Formula  Symmetry  System  observed  Theory  Remark  Result
CaPd6Bi  Amm2  -  -  SevenNet-l3i5 (machine-learned potential)  -  E$_{f}$ -0.40 eV/atom
monoclinic CsCuAs  C2/m, monoclinic  (100) in-plane biaxial strain of -0.5%  -  HSE12s  -  mean density of states in a window of roughly ±0.2 eV centred on E$_{F}$ 0.308 states/eV per atom
orthorhombic In$_{2}$Se  Fmm2, orthorhombic  -  -  DFT-HSE06  -  mean density of states in a window of roughly ±0.2 eV centred on E$_{F}$ 0.269 states/eV per atom; Fermi-surface average of v$_{F}$ 7.939 10⁵ m/s
orthorhombic AuS$_{2}$I  C222$_{1}$, orthorhombic  -  -  DFT (LDA)  doubtful: it relaxed to a cell whose proportions differ from the given one's by over 8%; without LO-TO splitting  highest-frequency Γ mode without LO–TO splitting 605 1/cm
monoclinic IrAg$_{2}$Cu$_{2}$Al$_{5}$  Cm, monoclinic  -  -  PET-OMat-S (machine-learned potential)  -  E$_{f}$ -0.27 eV/atom
trigonal CoCu$_{2}$  P-3m1, trigonal  (0001) in-plane biaxial strain of +1.5%  -  mBEEF  doubtful: the run may have ended in a false, metastable or unconverged electronic or spin state  net magnetization 0.57 μB per atom
tetragonal BaMg$_{2}$Au$_{2}$  I4/mmm, tetragonal  uniaxially strained by -0.75% along [001]  -  DFT-r2SCAN  -  average volume per atom 25.1 A^3/atom
TlSe-type InGaSe$_{2}$  -  starting from the P4/ncc structure  -  MACE-MPA-0 (machine-learned potential)  -  average volume per atom 28.4 A^3/atom
cubic Ba$_{4}$Al$_{6}$O$_{12}$Se  I-43m, cubic  -  -  DFT-PBEsol  -  bulk modulus K 85 GPa
CuSbAs  P213  at 1 GPa  -  DFT-r2SCAN  -  calculated VBM–CBM gap 0.00 eV
Hf2S2SeTe  Pm  -  -  DFT-HSE06  -  calculated minimum direct band gap 0.640 eV; hole conductivity effective mass (directional harmonic mean) 0.328 m_0
InGaAs2  P3m1  -  -  MACE-MPA-0 (machine-learned potential)  without LO-TO splitting  highest-frequency Γ mode without LO–TO splitting 234 1/cm
monoclinic SnGe$_{3}$Se$_{3}$Te  Pm, monoclinic  applied [010]–[100] shear of +2.25%  -  r²SCAN+rVV10  -  hole conductivity effective mass (directional harmonic mean) 0.384 m_0; E$_{strain}$ 1.484 meV per atom; tangential stress 0.810 GPa
Ni2In  Fd-3m  -  -  WC  -  E$_{f}$ -0.03 eV/atom
orthorhombic TiVGe$_{4}$  F222, orthorhombic  -  -  DFT-PBEsol  -  mean density of states in a window of roughly ±0.2 eV centred on E$_{F}$ 0.445 states/eV per atom
monoclinic Ag$_{5}$Al$_{2}$  C2/c, monoclinic  -  -  DFT-PBEsol  -  average volume per atom 16.2 A^3/atom
HfRh2P2  P-3m1  -  -  PBEsol+DMFT  -  largest local d moment surviving at long times in the paramagnet 0.059 μB; largest unscreened (instantaneous) d-shell local moment 1.195 μB; quasiparticle mass enhancement factor m*/m$_{b}$ 1.055
hexagonal ZrN  P-62m, hexagonal  -  ZrN (Fm-3m): bulk modulus = 248 GPa  MACE-MPA-0 (machine-learned potential)  -  bulk modulus K 207 GPa
VAsSiO  Pmma  -  -  SOGGA11  -  average volume per atom 14.1 A^3/atom
Fr3HBr2  P-3m1  -  -  PET-MAD-S 1.6+D3(BJ) (machine-learned potential)  -  C$_{44}$ 7.08 GPa; Poisson's ratio (Hill) 0.299; isotropic aggregate V$_{P}$ 1.858 km s⁻¹; transverse acoustic velocity v$_{T}$ in polycrystalline form 0.995 km s⁻¹; Debye temperature from elastic wave velocities 95.13 K
monoclinic PbSn$_{2}$HgTe$_{4}$  P2/m, monoclinic  -  -  DFT (LDA)  -  mean density of states in a window of roughly ±0.4 eV centred on E$_{F}$ 0.321 states/eV per atom
cubic MgZrRhIn  F-43m, cubic  -  -  optB86b-vdW  -  calculated VBM–CBM gap 0.44 eV
MgV2O5  Cmcm  -  -  B3PW91  -  calculated VBM–CBM gap 3.54 eV
cubic CoBiO$_{3}$  Pm-3m, cubic  -  CoBiO3 (tetragonal perovskite, P4mm): band gap = 1.7 eV (powder, soft X-ray emission and absorption)  DFT-HSE06  -  calculated VBM–CBM gap 2.07 eV